First-principles data

When tetragonal Ru2Si2U [No. 139] is calculated with vdW-DF2, the heat of formation is -0.65 eV per atom.
When AsCNb2 MAX phase is calculated with PBE0, the heat of formation is -0.81 eV per atom.
We ran vdW-DF2 on monoclinic Br2Hg3Se2 [No. 12] and found that its heat of formation is -0.22 eV per atom.
We ran DFT (PBE) on alpha-BiO4Ta and found that its heat of formation is -2.22 eV per atom.
When AuGa2 [Fm-3m] is calculated with r2SCAN, corrected for spin-orbit coupling, the heat of formation is -0.25 eV per atom.
When monoclinic B3Cd4GdO10 [No. 8] is calculated with BEEF-vdW, the heat of formation is -2.04 eV per atom.
When perovskite F3KNi [No. 221] is calculated with BLYP, the heat of formation is -2.33 eV per atom.
When LiLuF4 [I41/a] is calculated with optB88-vdW, the heat of formation is -3.93 eV per atom.
When Li2In2GeSe6 [Cc] is calculated with HSEsol, the heat of formation is -0.81 eV per atom.
When ZrSiS [P4/nmm] is calculated with r2SCAN+rVV10, the heat of formation is -1.40 eV per atom.
We ran HSEsol on ScPd [Pm-3m] and found that its heat of formation is -1.01 eV per atom. In experiments on it, the formation enthalpy is -179 kJ/mol, or -0.926 eV/atom.
We ran rev-vdW-DF2 on eta-AuSn4 [No. 68] and found that its heat of formation is -0.10 eV per atom. Experiment gives AuSn4 (η, Aea2) a formation enthalpy of -38.7 kJ/mol (273 K).
We ran r2SCAN meta-GGA on tetragonal Bi2O2Se [No. 139] and found that its heat of formation is -1.05 eV per atom. In the lab, it shows a formation enthalpy of -437.7 kJ/mol, or -0.9072 eV/atom (298 K, temperature dependence of measured decomposition pressure).
We ran HSE06+D3 on B1 HK and found that its heat of formation is -0.31 eV per atom. When HK (Fm-3m) is measured, the formation enthalpy is -57.8 kJ/mol (298 K, standard heat of formation).
We ran HSEsol on alpha′-Ga2S3 [No. 9] and found that its heat of formation is -0.80 eV per atom. Experiment gives it a formation enthalpy of -122.8 kcal/mol (298 K).
When tetragonal ErO4P [No. 141] is calculated with MS2, the heat of formation is -3.13 eV per atom. Experiment gives ErO4P (I41/amd) a formation enthalpy of -1985 kJ/mol (powder, 298 K, oxide-melt drop solution calorimetry).
When monoclinic AuSe [No. 12] is calculated with r2SCAN+rVV10, corrected for spin-orbit coupling, the heat of formation is -0.08 eV per atom. When it is measured, the formation enthalpy is -1.9 kcal/mol, or -0.0412 eV/atom (α, 298 K).
When orthorhombic Ba2InSbSe5 [No. 36] is calculated with revPBE, the heat of formation is -1.15 eV per atom.
When zinc-blende AsGa is calculated with HSEsol, the heat of formation is -0.45 eV per atom. In the lab, AsGa (F-43m) shows a formation enthalpy of -17.7 kcal/mol, or -0.384 eV/atom (298 K).
We ran rVV10 on tetragonal Cl3CsIn [No. 87] and found that its heat of formation is -1.67 eV per atom.
When alpha-BeCl2 is calculated with DFT (PBE), the heat of formation is -1.48 eV per atom. In experiments on it, the formation enthalpy is -490.8 kJ/mol, or -1.696 eV/atom (orthorhombic, 298 K).
When orthorhombic BaFe2Se3 [No. 62] is calculated with BLYP, the heat of formation is -0.92 eV per atom.
We ran HSE06, corrected for spin-orbit coupling on ferberite (FeO4W) and found that its heat of formation is -2.00 eV per atom. Experimentally, it has a formation enthalpy of -1184.5 kJ/mol (ferberite, 298.15 K).
When hexagonal CGeV2 [No. 194] is calculated with SCAN, the heat of formation is -0.55 eV per atom.